Crystal & Space group & Functional & Shear modulus [GPa] & Young's modulus [GPa] & measured \\
\hline
orthorhombic Ag2SO4 & Fddd & DFT-r2SCAN & 11 & 31 & - \\
orthorhombic Zr2Ni2Cu & Immm, no. 71 & DFT-r2SCAN & 50 & 135 & - \\
tetragonal Mg30CdCoO32 & P4/mmm, no. 123 & r²SCAN+U & 127 & 304 & - \\
LaGa2 & P6/mmm & DFT-PBEsol & 57 & 136 & - \\
zinc-blende ZnSe & - & r²SCAN+rVV10 & 30 & 78 & shear modulus 29.1 GPa, Young's modulus 67 GPa (polycrystal, standard CVD) \\
Tm3Ni2Ga9 & Immm & DFT-r2SCAN & 64 & 157 & - \\
rhombohedral La5Fe2B6 & R-3m, no. 166 & r²SCAN+rVV10 & 58 & 133 & - \\
monoclinic Ir4Si5 & P2_1/m, no. 11 & DFT-r2SCAN & 108 & 277 & - \\